URhAl [P-62m] / r²SCAN / net magnetic moment μ 0.75 μ_B/atom [experiment: net moment = 0.35 μB/atom (at 2 K, by magnetometry, on a single crystal)]
CrPd6Zn [P4/mmm, No. 123], spins up-up-down / GGA-PBEsol / net magnetic moment μ 0.08 μ_B/atom
CoCrH6 [R-3, No. 148] / r²SCAN / net magnetic moment μ 0.38 μ_B/atom
TiTaMn4 [F-43m, No. 216] / r²SCAN (remark: doubtful) / net magnetic moment μ 0.90 μ_B/atom
CrAl [I41/amd] / r²SCAN / net magnetic moment μ 1.64 μ_B/atom
AgNiI4 [C2, No. 5], +1.5% shear strain between [010] and [100] / GGA-PBEsol / net magnetic moment μ 0.00 μ_B/atom
Sc2MnAgC [P4/mmm, No. 123], +0.75% shear strain between [001] and [110] / revTPSS / net magnetic moment μ 0.00 μ_B/atom
MoPtCo6 [P4/mmm, No. 123] / LDA (VWN) / net magnetic moment μ 0.73 μ_B/atom
FePd3Au [Cmcm, No. 63] / r²SCAN / net magnetic moment μ 0.84 μ_B/atom
Sr2MnBr6 [R-3, No. 148] / vdW-DF-C09 / net magnetic moment μ 0.56 μ_B/atom
TaVTi2Se8 [P-1] / r²SCAN / net magnetic moment μ 0.17 μ_B/atom
SrCr7O12 [Im-3, No. 204] / GGA-PBEsol / net magnetic moment μ 1.00 μ_B/atom